DFT results

crystal & space group & experiment & method & result \\
\hline
CsHf6O2N7 & C2/m & - & r2SCAN+rVV10 & net magnetic moment μ 0.00 μB per atom \\
BeZnMg₂Te₄ & No. 7 & - & HSE06 with spin-orbit coupling where it matters, at 300 K & density of states effective mass of holes calculated with the HSE06 hybrid functional 0.82 mₑ \\
Zr₁₀Sc₇Li₄N₁₉ & No. 164 & - & DFT (r2SCAN) & calculated electronic band gap 0.00 eV \\
(103) Fe₂CaSi₂ surface & No. 139 & - & DFT (r2SCAN) & surface energy per unit area 1.33 J m⁻² \\
CaGe₂O₅ & No. 2 & - & a hybrid's calculation of manganese's light (HSE06 ΔSCF on r2SCAN+U's structure, scaled to measurement) & Mn²⁺ photoluminescence (PL) energy 2.03 eV \\
ZnRu₄Si₃ & No. 123 & - & DFT (r2SCAN) & r²SCAN adsorption energy of CO -2.14 eV \\
Bi₅Th₂Li₁₇Te₅ & No. 156 & - & r2SCAN+rVV10 & formation energy per atom -0.87 eV/atom \\
(211) MoSi2-type AlAu₂ surface & No. 139 & - & DFT (PBEsol) & surface energy per unit area 1.11 J m⁻² \\
Ge3I4Br2 & Fdd2 & - & r2SCAN+rVV10 & formation energy per atom -0.37 eV/atom \\
GaAs & - & formation enthalpy = -71 kJ/mol (298 K) & DFT (r2SCAN) & formation energy per atom -0.45 eV/atom \\
BiNiLi & No. 216 & - & r2SCAN+rVV10 & K_0 71 GPa \\
(211̄) monoclinic WO₂ surface & - & - & r2SCAN+U & surface energy per unit area 1.57 J m⁻² \\